{"formula": "Fe₅CdO₈", "sg": "#216", "case": "at 6 GPa", "xc": "PBE", "magnetization M [Bohr magnetons per atom]": 1.0}
{"formula": "Cd₃Zn₃S₅Te", "sg": "#156", "xc": "revPBE", "theoretical bandgap energy [eV]": 0.4}
{"formula": "ordered Cd₀.₂₅Hg₀.₇₅Cl₂", "sg": "#111", "xc": "PBEsol+D3(BJ)", "hole conductivity effective mass (directional harmonic mean) [m_0]": 0.884}
{"formula": "KLaSn₂O₆", "sg": "#123", "case": "biaxially strained by +0.8% in the (100) plane", "xc": "MACE-MPA-0 (machine-learned potential)", "volume [A^3/atom]": 14}
{"formula": "ZrTiN", "sg": "#31", "xc": "LDA", "average DOS within approximately ±0.2 eV of the Fermi level [states/eV per atom]": 0.528}
{"formula": "FeGeSi", "sg": "#65", "case": "biaxially strained by -2% in the (001) plane", "xc": "PBEsol", "volume [A^3/atom]": 13}
{"formula": "cubic MoC", "sg": "Fm-3m", "observed": "MoC (simple hexagonal, P-6m2): formation enthalpy = -8.4 kJ/mol, or -0.0435 eV/atom (298 K)", "xc": "PBEsol", "ΔE_f [eV/atom]": 0.1}
{"formula": "VFeP₂S₆", "sg": "#5", "xc": "rVV10", "max. atomic spin moment m_s [μB]": 2.961}
{"formula": "ordered Ga₀.₇₅Al₀.₂₅As₀.₇₅Sb₀.₂₅", "sg": "#25", "xc": "LDA", "lowest optical-branch frequency at the BZ center (negative for an imaginary mode) [cm⁻¹]": 54.82}
{"formula": "WTiGe₂", "sg": "#25", "case": "-2.25% [001] uniaxial strain, lateral dimensions fixed", "xc": "WC", "average DOS within approximately ±0.2 eV of the Fermi level [states/eV per atom]": 0.421, "Fermi-surface average of v_F [10⁵ m/s]": 5.815}
{"formula": "SnAs₂Te₄", "sg": "#119", "xc": "r2SCAN", "average DOS within approximately ±0.2 eV of the Fermi level [states/eV per atom]": 0.562}
{"formula": "Hf3NbN4", "sg": "Cmmm", "xc": "optB88-vdW", "remark": "doubtful: it includes the strain energy of another functional's geometry", "ΔE_f [eV/atom]": -1.8}
{"formula": "ordered GeS₁.₅Se₀.₅", "sg": "#156", "xc": "r2SCAN+D3(BJ)", "volume [A^3/atom]": 20}
{"formula": "ordered Na₀.₅Li₀.₅TaO₃", "sg": "#146", "xc": "MACE-MPA-0 (machine-learned potential)", "VRH shear modulus G [GPa]": 70.68, "E_Hill [GPa]": 172.7, "elastic constant C11 [GPa]": 200.6, "elastic constant C12 [GPa]": 41.06, "elastic constant C13 [GPa]": 60.78, "elastic constant C33 [GPa]": 206.3}
{"formula": "InCrV2O8", "sg": "C2/m", "xc": "PBEsol", "magnetization M [Bohr magnetons per atom]": 0.2}
{"formula": "quartz (SiO₂)", "sg": "#154", "observed": "bulk modulus = 38 GPa (trigonal, polycrystal, 293 K)", "xc": "PBEsol", "remark": "doubtful: the cell is unstable against strain in DFT", "compression modulus [GPa]": 30}
{"formula": "TiMoSi₂", "sg": "#25", "case": "biaxially strained by +1.5% in the (001) plane", "xc": "r2SCAN", "theoretical bandgap energy [eV]": 0.0}
{"formula": "Ba3C", "sg": "P63/mcm", "xc": "AM05", "average DOS within approximately ±0.2 eV of the Fermi level [states/eV per atom]": 0.702}
{"formula": "Ru2Rh", "sg": "Cmcm", "case": "-2.4% uniaxial strain along [100], other dimensions held", "xc": "r2SCAN", "average DOS within approximately ±0.2 eV of the Fermi level [states/eV per atom]": 0.819, "strain energy [meV/atom]": 15.39, "tension-positive uniaxial stress [GPa]": -15.27}
{"formula": "TiTaCoAl₃", "sg": "#38", "xc": "PBE", "magnetization M [Bohr magnetons per atom]": 0.1}
{"formula": "ordered Ga₁.₅Al₀.₅AsBi", "sg": "#6", "xc": "PBEsol", "average DOS within approximately ±0.2 eV of the Fermi level [states/eV per atom]": 0.096}
{"formula": "HfWO₅", "sg": "#51", "case": "at 10 GPa", "xc": "PBEsol", "lowest optical-branch frequency at the BZ center (negative for an imaginary mode) [cm⁻¹]": -134.8}
{"formula": "cubic CaTiO₃", "sg": "#221", "observed": "CaTiO3 (Pnma): volume = 11.18 Å³/atom (diffraction)", "xc": "rigid-ion Morse (force field)", "volume [A^3/atom]": 11}
{"formula": "KBaZrNbO₆", "sg": "#216", "case": "biaxially strained by +1.6% in the (001) plane", "xc": "LDA", "remark": "doubtful", "hole conductivity effective mass (directional harmonic mean) [m_0]": 1.352}
{"formula": "MnVAs2Br2", "sg": "Pm", "case": "at 1 GPa", "xc": "PBEsol", "longest center-to-vertex distance in the As coordination polyhedron [angstrom]": 2.417, "ΔV/V [%]": -2.298}
{"formula": "Zr3TiO8", "sg": "I-42m", "case": "-2% biaxial strain in the (110) plane", "xc": "PBEsol", "strain component in the direction normal to (110) [%]": 2.597}
{"formula": "MoSe₂", "case": "ultrathin sheet, in-plane strain: +1%, biaxial", "xc": "PBEsol", "lowest optical-branch frequency at the BZ center (negative for an imaginary mode) [cm⁻¹]": 166.7}
{"formula": "MnPbSTe", "sg": "#160", "xc": "PBEsol", "remark": "not the ground state", "ρ_calc [g/cc]": 7.246, "average nearest-neighbor distance ⟨d_NN⟩ [angstrom]": 2.770, "a [angstrom]": 4.027, "cell parameter along the c axis [angstrom]": 20.65, "⟨d_NN⟩ (Mn site, 6-fold coordination) [angstrom]": 2.737}
{"formula": "Sn₃SeTe₂", "sg": "#164", "case": "at 4 GPa", "xc": "PBE", "lowest optical-branch frequency at the BZ center (negative for an imaginary mode) [cm⁻¹]": 37.72}
{"formula": "MnNbBr₆", "sg": "#162", "xc": "rev-vdW-DF2", "a [angstrom]": 6.574, "cell parameter along the c axis [angstrom]": 6.106, "ρ_calc [g/cc]": 4.558, "average nearest-neighbor distance ⟨d_NN⟩ [angstrom]": 2.586}
{"formula": "ordered W₀.₅Mo₀.₅O₂", "sg": "#8", "xc": "PET-OMAD-S+D3(BJ) (machine-learned potential)", "volume [A^3/atom]": 11}
{"formula": "Ti3AlN", "sg": "Pm-3m", "xc": "PBEsol", "volume [A^3/atom]": 14}